Calculated properties

We ran r²SCAN on tetragonal Rb2HfIBr5 (I4mm) (shear strain of +2.25% between the [110] and [001] directions) and found that its theoretical energy gap is 3.10 eV. We ran HSE on rhombohedral SrCO3 (R3m) and found that its E_f is -2.36 eV atom⁻¹. In the lab, SrCO3 (Pnma) shows a formation enthalpy of -1220.1 kJ/mol, or -2.5291 eV/atom (298 K). We ran r2SCAN+SOC on rhombohedral ZrTaC2 (R-3m) and found that its electronic DOS in a window of about ±0.2 eV centered on the Fermi energy is 0.272 states/eV per atom and its avg. Fermi velocity v_F is 7.610 10⁵ m/s. When monoclinic TaAu5 (C2/m) (at a pressure of 12 GPa) is calculated with r2SCAN+SOC, the electronic DOS in a window of about ±0.2 eV centered on the Fermi energy is 0.413 states/eV per atom. We ran r²SCAN on trigonal ordered PdTe0.25Se1.75 (P3m1) and found that its electronic DOS in a window of about ±0.4 eV centered on the Fermi energy is 0.387 states/eV per atom, its highest Γ-point phonon frequency of the simulation cell is 223.5 cm⁻¹ and its formation energy referenced to the P-3m1 phases of PdTe2 and PdSe2 is 3.512 meV/atom. We ran GGA-PBEsol on rhombohedral Sr3LaY3O9 (R3) and found that its E_f is -3.23 eV atom⁻¹. When tetragonal PbO (I4/m) (shear strain of +2.4% between the [100] and [001] directions) is calculated with rVV10, the minimum optical phonon frequency ω_min at the Γ point (imaginary modes negative) is 26.60 cm⁻¹. We ran r2SCAN+D4 on tetragonal Ba3In2Zn (P4/mmm) (fixed Ba3Mg2Zn cell) and found that its electronic DOS in a window of about ±0.2 eV centered on the Fermi energy is 0.838 states/eV per atom. When tetragonal In2GaAsBi2 (I-4m2) is calculated with r2SCAN+SOC, the average volume per atom is 33.1 Å³/atom. When orthorhombic BaScAgS2Se (Cmcm) (at a pressure of 3 GPa) is calculated with GGA-PBEsol, the average volume per atom is 21.9 Å³/atom. When monoclinic PbSi3Ge4 (Pm) is calculated with GFN1-xTB (tight binding), the average volume per atom is 25.2 Å³/atom. We ran RS-DDH on PH2F3 (Cmcm) (at 0.5 GPa) and found that its theoretical energy gap is 11.63 eV. We ran EAM (force field) on hexagonal Al (P6/mmm) and found that its average volume per atom is 17.9 Å³/atom. Experimentally, Al (Fm-3m) has a volume of 16.41 Å³/atom (diffraction). When orthorhombic V3Cu (Cmmm) (fixed V3Pd cell) is calculated with LDA (VWN), the electronic DOS in a window of about ±0.2 eV centered on the Fermi energy is 1.137 states/eV per atom and the avg. Fermi velocity v_F is 2.598 10⁵ m/s. We ran HSE on tetragonal ordered Cs0.5K0.5MgSb0.25P0.75 (I4mm) (fixed Cs2K2Mg4SbAs3 cell) (remark: without LO-TO splitting) and found that its top zone-centre optical mode is 328 cm⁻¹. We ran GGA-PBEsol on cubic ZrIrCuIn (F-43m) and found that its E_f is -0.42 eV atom⁻¹. When V2TiWS8 (Pmm2) is calculated with r²SCAN (remark: doubtful: it includes the strain energy of another functional's geometry), the E_f is -1.07 eV atom⁻¹. We ran GGA-PBEsol on monoclinic SrCa2Cd3O6 (C2/m) and found that its theoretical energy gap is 1.46 eV. When trigonal SbGaSO6 (P312) is calculated with MACE-MPA-0 (machine-learned potential) (remark: without LO-TO splitting), the top zone-centre optical mode is 662 cm⁻¹. When rhombohedral WTe3Se8 (R-3m) is calculated with rVV10, the average volume per atom is 28.2 Å³/atom. When rhombohedral Cr2Se3 (R-3c) is calculated with LDA, the magnetic moment is 1.20 μB per atom. We ran MACE-MPA-0 (machine-learned potential) on orthorhombic LaYPt2 (Amm2) and found that its E_f is -1.22 eV atom⁻¹. When rhombohedral Nb3Co4Zn (R-3m) is calculated with GGA-PBEsol (remark: without LO-TO splitting), the top zone-centre optical mode is 239 cm⁻¹. When rhombohedral Pd2NiIn4 (R-3m) is calculated with rMS-RPBEl, the theoretical energy gap is 0.00 eV.